When BaAlGaB₂O₇ (R3) (uniaxially strained by -1.2% along [112̄0]) is calculated with HSE06, the computed bandgap is 6.11 eV.
When manganese aluminium boride MAB phase is calculated with LDA, the computed bandgap is 0.00 eV. In the lab, it shows a band gap of 0 eV (metallic, no gap).
We ran PBEsol on ZrTiPd (P4/nmm) (+1.6% biaxial strain parallel to (001)) and found that its computed bandgap is 0.00 eV.
When CaScCu₂Ge₂ (P3̄m1) is calculated with r²SCAN-L, the computed bandgap is 0.00 eV.